{"formula": "ScSe2", "case": "ultrathin sheet", "xc": "HISS", "calculated width of the largest electronic gap close to EF [eV]": 3.029, "calculated energy of the lowest unoccupied state relative to the highest occupied state [eV]": 3.029}
{"formula": "cesium lead bromide (CsPbBr3)", "sg": "R-3c", "xc": "GGA-PBEsol", "calculated width of the largest electronic gap close to EF [eV]": 1.749, "calculated energy of the lowest unoccupied state relative to the highest occupied state [eV]": 1.749}
{"formula": "SrZrTeO6", "sg": "P312", "case": "Ti on the Zr site (TiZr), 1 in 6", "xc": "AK13", "calculated width of the largest electronic gap close to EF [eV]": 3.446, "calculated energy of the lowest unoccupied state relative to the highest occupied state [eV]": 3.446}
{"formula": "Na2CdPbO4", "sg": "P2/m", "case": "Bi substituting for Pb, 1 in 4", "xc": "HISS", "remark": "doubtful", "calculated width of the largest electronic gap close to EF [eV]": 1.284}
{"formula": "fergusonite yttrium niobate", "sg": "C2/c", "case": "P on the O site (PO) (3-fold site), 1 in 16", "xc": "DD-RSH-CAM", "calculated width of the largest electronic gap close to EF [eV]": 2.266, "calculated energy of the lowest unoccupied state relative to the highest occupied state [eV]": 2.266, "total spin moment per cell [μ_B]": 1, "largest on-site spin moment [μ_B]": 0.454, "observed": "undoped YNbO4 (monoclinic fergusonite, C2/c): band gap 4.55 eV (powder, UV-vis diffuse reflectance)"}
{"formula": "ordered GeS0.125Se0.875", "sg": "Pm", "case": "Ga on the Ge site (GaGe) (site 4 of 6), 12.5% Ga", "xc": "r²SCAN", "calculated width of the largest electronic gap close to EF [eV]": 0.636, "calculated energy of the lowest unoccupied state relative to the highest occupied state [eV]": 0.000}
{"formula": "KNa2Au3As2", "sg": "R-3m", "xc": "HSE", "calculated width of the largest electronic gap close to EF [eV]": 0.704, "calculated energy of the lowest unoccupied state relative to the highest occupied state [eV]": 0.704}
{"formula": "BaSrS2O8", "sg": "P-3m1", "case": "Te on the S site (TeS), 1 in 6", "xc": "DD-RSH-CAM", "calculated width of the largest electronic gap close to EF [eV]": 8.919, "calculated energy of the lowest unoccupied state relative to the highest occupied state [eV]": 8.919}
{"formula": "BaPb2Ti3O9", "sg": "Pm", "case": "neutral vacancy on the O sublattice (VO) (site 4 of 9), 30-atom cell", "xc": "DFT-LDA", "calculated width of the largest electronic gap close to EF [eV]": 2.081, "calculated energy of the lowest unoccupied state relative to the highest occupied state [eV]": 0.000}
{"formula": "scandium(III) sulfide (Sc2S3)", "sg": "Fddd", "case": "Ga on the Sc site (GaSc) (site 2 of 2), 1 in 16", "xc": "r²SCAN", "calculated width of the largest electronic gap close to EF [eV]": 1.216, "calculated energy of the lowest unoccupied state relative to the highest occupied state [eV]": 1.216, "observed": "undoped Sc2S3 (Fddd): band gap 2.8 eV"}
{"formula": "MgY2ZrO6", "sg": "P21/c", "xc": "TASK", "calculated width of the largest electronic gap close to EF [eV]": 5.781, "calculated energy of the lowest unoccupied state relative to the highest occupied state [eV]": 5.781}
{"formula": "CaMnF5", "sg": "C2/c", "xc": "DFT-LDA", "remark": "not the ground state", "calculated width of the largest electronic gap close to EF [eV]": 0.865, "calculated energy of the lowest unoccupied state relative to the highest occupied state [eV]": 0.000}
{"formula": "Al7P4As3", "sg": "P1", "xc": "evGW@r2SCAN", "calculated width of the largest electronic gap close to EF [eV]": 2.290, "calculated energy of the lowest unoccupied state relative to the highest occupied state [eV]": 2.290}
{"formula": "delafossite copper gallium oxide", "sg": "R-3m", "xc": "ωB97X", "calculated width of the largest electronic gap close to EF [eV]": 7.895, "calculated energy of the lowest unoccupied state relative to the highest occupied state [eV]": 7.895, "observed": "band gap 2.55 eV (powder, optical absorption)"}
{"formula": "Cs2Li2HfSe4", "sg": "C222", "xc": "HSE", "calculated width of the largest electronic gap close to EF [eV]": 3.515, "calculated energy of the lowest unoccupied state relative to the highest occupied state [eV]": 3.515}
{"formula": "La3YO6", "sg": "R-3", "case": "Zr on the La site (ZrLa), 1 in 12", "xc": "HISS", "calculated width of the largest electronic gap close to EF [eV]": 4.510, "calculated energy of the lowest unoccupied state relative to the highest occupied state [eV]": 1.249, "total spin moment per cell [μ_B]": 1, "largest on-site spin moment [μ_B]": 0.049}